Computed values

Compound	Symmetry	System	measured	Method	Remark	Result
hexagonal C₃Mo₂W	P6̄m2	chromium atom occupying a molybdenum lattice site, 1 of 8 replaced	-	r2SCAN	-	lattice constant a 2.902 Å; lattice constant c 8.436 Å; mean distance from the doped site to its 6 nearest neighbours 2.151 Å; change in volume per atom -1.474 %
Al4TeSe2S	P3m1	Cl substituting for Se (site 1 of 2), 1 in 8	-	PBE+D3(BJ)	-	lattice constant a 3.764 Å; lattice constant c 16.32 Å; mean distance from the doped site to its 3 nearest neighbours 2.621 Å; change in volume per atom -0.236 %
cubic AlCoMnSi	F4̄3m	germanium atom occupying a silicon lattice site, 1 of 8 replaced	-	PBEsol	-	lattice constant a 5.613 Å; mean distance from the doped site to its 8 nearest neighbours 2.449 Å; change in volume per atom 0.718 %
monoclinic Ag₂BiCs₂K₂Sb	Pm	-	-	PBE	-	energy of mixing from K4Ag2SbBi and Cs4Ag2SbBi in the Amm2 structure 18.69 meV/atom
Sc2In2AlGaN6	Pmm2	Hg substituting for In (site 2 of 2), 1 in 4	-	HSE03	doubtful: the moment doesn't fit the electron count, so bands are partly filled on this k-mesh	calculated widest gap near the Fermi level 1.398 eV; calculated gap between filled and empty levels 0.000 eV; net spin moment of the cell 0.747 μB; largest spin moment on one atom 0.102 μB
monoclinic Al₂Ga₃InN₆	Cm	neutral aluminum vacancy (site 1 of 2), 36 atoms per supercell	-	PBEsol	-	calculated widest gap near the Fermi level 1.268 eV; calculated gap between filled and empty levels 0.000 eV
SiGe	P3m1	(11-20) surface, 7.9 Å film, hydrogen-capped	-	PBE	-	ionization potential 4.62 eV
trigonal As₂In₆P₃Sb	P31m	oxygen atom occupying a phosphorus lattice site, 1 of 9 replaced	-	r2SCAN0	-	calculated widest gap near the Fermi level 1.018 eV; calculated gap between filled and empty levels 0.571 eV; largest spin moment on one atom 0.060 μB
trigonal NiPdSi	P31m	iron atom occupying a nickel lattice site, 1 of 9 replaced	-	PBE	-	lattice constant a 6.129 Å; lattice constant c 3.555 Å; mean distance from the doped site to its 4 nearest neighbours 2.331 Å; change in volume per atom 0.325 %
CuAu-ordered In₀.₅Ga₀.₅P	-	neutral phosphorus antisite on the indium site, 32 atoms per supercell	-	PBEsol	-	mean outward shift of the defect site's first shell of neighbours -0.111 Å; largest shift of a host atom 0.130 Å
trigonal AsCaO₆Sb	P312	-	-	PBE	-	calculated band gap 3.27 eV
(100)-oriented monoclinic Ga₂O₃ surface	-	18.2 Å slab	-	PBE0@PBE	-	ionization potential 8.79 eV
(100)-oriented orthorhombic SiTi surface	Cmmm	7.2 Å slab	-	PBEsol	-	surface energy 1.75 J/m2
LuCoMnSi2	I-4m2	Y substituting for Lu, 1 in 5	-	PBE	-	density of states within about 0.4 eV of the Fermi level 0.766 states/eV per atom; spin polarisation near the Fermi level -39.36 %; net spin moment of the cell 9.504 μB; largest spin moment on one atom 1.754 μB
Co2GaAs	P21	(001) surface, 14.2 Å film	-	PBE	-	surface energy 1.09 J/m2
(001)-oriented monoclinic Ag₂CO₃ surface	-	4.9 Å slab	-	PBEsol	-	surface energy 0.40 J/m2
(110)-oriented rock salt PbSe surface	-	6.4 Å slab	-	r2SCAN	-	work function 4.33 eV
(110)-oriented L21 AlAu₂Mn surface	-	8.9 Å slab	-	MACE-MPA-0 (machine-learned potential)	-	surface energy 0.84 J/m2
monoclinic InO₆Y₃	Pc	-	-	r2SCAN	-	formation energy -3.31 eV/atom
(101̄0)-oriented hexagonal CdS surface	-	10.9 Å slab	bulk CdS (P63mc): band gap = 2.42 eV	HSE06@PBE	-	calculated band gap 2.27 eV
AlSi5Ge6	Cm	middle pair	-	PBE	doubtful	interaction energy of the pair (negative for attraction) 0.014 eV
(001)-oriented θ-CuGa₂ surface	P4/mmm	11.5 Å slab	-	PBE	-	density of states within about 0.2 eV of the Fermi level 0.393 states/eV per atom
SnSiO4	Pmmm	-	-	SevenNet-0 (machine-learned potential)	-	highest zone-centre vibration of the computed cell 887.6 cm⁻¹
rhombohedral Mg₂O₇Zn₅	R3m	-	-	PBE	-	lattice constant a 3.272 Å; lattice constant c 55.87 Å
(112̄0)-oriented trigonal CuILuN surface	P3m1	7.4 Å slab	-	HSEsol	-	calculated smallest direct gap 2.676 eV
trigonal Bi₂EuIn₂	P3̄m1	-	-	PBEsol	-	bulk modulus 38 GPa
monoclinic Mo₃SSeTe₆W	Pm	-	-	rev-vdW-DF2	-	formation energy -0.34 eV/atom
Nb4AlC3	P63/mmc	Hf substituting for Nb (3-fold site), 12.5% Hf	-	PBE	-	lattice constant a 3.156 Å; lattice constant c 24.43 Å; mean distance from the doped site to its 3 nearest neighbours 2.227 Å; change in volume per atom 1.330 %
(100)-oriented orthorhombic B₃NP₂ surface	Imm2	9.0 Å slab	-	LAK	-	ionization potential 5.96 eV
(101̄0)-oriented wurtzite InP surface	P6₃mc	3.6 Å slab	InP (F-43m): surface energy = 0.86 J/m² ((110) face, fracture surface energy)	PBE	-	surface energy 0.40 J/m2
rutile IrO₂	-	-	volume = 10.68 Å³/atom (diffraction)	r2SCAN+rVV10	-	volume 10.5 Å³/atom
(110)-oriented tetragonal BiO₄Ta surface	I4₁/amd	10.6 Å slab	bulk BiO4Ta (P-1): band gap = 3.06 eV (powder, UV-vis diffuse reflectance)	HSE06@PBE	-	calculated band gap 4.39 eV